DFT-r2SCAN predicts that Al6Fe6Ti in #71 has a shear elastic modulus of 96 GPa and an E of 233 GPa.
DFT-PBEsol gives the Zr2Y3N4(01-14) surface in #164 an electron work function of 2.5 eV.
DFT-r2SCAN predicts that YLaO3 in #161 has an ε_elec from r2SCAN of 4.13.
DFT-r2SCAN predicts that double perovskite OsInSr2O6 has a proportion of the positive part of the thermal expansion coefficient α at 300 K cancelled by phonons with Grüneisen parameter γ < 0, from the r2SCAN functional of 1 % and a r2SCAN full-QHA average linear CTE at 300 K of 8.0 ×10⁻⁶ K⁻¹.
Meep, on r²SCAN gives NiEr2Ge in #38 a dense-line contrast of the mask of 94.8 % and a reticle-induced offset in best focus between two pitches of 8.0 nm.
DFT-r2SCAN gives NaAl5Ti2O12 in Pbam a shear elastic modulus of 99 GPa and an E of 250 GPa.
isotropic Eliashberg theory in r²SCAN gives Ti6ON2 in #162 a superconducting transition temperature from isotropic Eliashberg theory of 0.9 K.
DFT-r2SCAN predicts that Sc2GeTe in #166 has an E_f of -1.2 eV per atom.
DFT-r2SCAN gives Sn2AlZr5 in #140 an a* minus b* in the CIE L*a*b* colour space of -0.6.
Measurements on Ce5Si3 (I4/mcm) find a band gap of 0 eV (Cr5B3 type, a metal, no gap). DFT-r2SCAN predicts that Ce5Si3 in I4/mcm has a calculated band-gap energy of 0.0 eV.
In the lab, GaYBa2Te5 (Cmc21) shows a band gap of 1.08 eV (powder, diffuse reflectance). DFT-r2SCAN gives GaYBa2Te5 in #36 a calculated band-gap energy of 0.8 eV.
r²SCAN, from the optical spectrum gives Fe8Ta3Mg in #156 an intraband plasma energy ħω_p of 2.72 eV.